DFT results

Q: What does MACE-MPA-0 (machine-learned potential) give for cadmium pyrotantalate in C2/m, No. 12?
A: The cell volume per atom is 16 A^3/atom.
Experimentally, Cd2Ta2O7 (Fd-3m) has a volume of 12.71 Å³/atom (diffraction).

Task: estimate the PBEsol result for PtNiPdSi2 in Pmc21, No. 26 ((100) in-plane biaxial strain of +2.4%).
Answer: cell volume per atom 13 A^3/atom